DFT results

| Crystal | Space group | System | Functional | Remark | Result | measured |
|---|---|---|---|---|---|---|
| GaAs | Fm-3m, #225 | fixed InAs cell | GFN1-xTB (tight binding) | - | Hill shear modulus 19.64 GPa; VRH Young's modulus 53.88 GPa; elastic constant C11 115.7 GPa; elastic constant C12 47.22 GPa; elastic constant C44 13.30 GPa; νH 0.372 | unstrained GaAs (F-43m): Young's modulus = 119 GPa (single crystal), Poisson's ratio = 0.25; unstrained GaAs (zincblende, F-43m): shear modulus = 48.8 GPa (isotropic polycrystal average) |
| ilmenite LiNbO3 | - | - | DFT-PBEsol | - | cell parameter a 5.195 Å; lattice parameter c 14.18 Å; volumetric mass density 4.445 g/cc; nearest-neighbor distance averaged over all atoms 1.936 Å; min. O–1NN distance 1.886 Å; maximum first-shell bond length around oxygen 2.239 Å | a = 5.212, c = 14.356 Å (powder, Powder X-ray Rietveld refinement); LiNbO3 (trigonal 3m, R3c): density = 4.64 g/cm³ (single crystal) |
| In3GaP4 | P-43m | -3% biaxial strain in the (001) plane, other dimensions held | PW91 | - | calculated VBM–CBM gap 1.13 eV | In0.75Ga0.25P (P63mc): band gap = 1.6 eV (nanostructure, 10 K, photoluminescence assigned to band-to-band emission) |
| Cs2NaI3 | P-3m1, #164 | - | PET-MAD-S 1.6 (machine-learned potential) | without LO-TO splitting | highest optical phonon frequency at Γ 122 cm^-1 | - |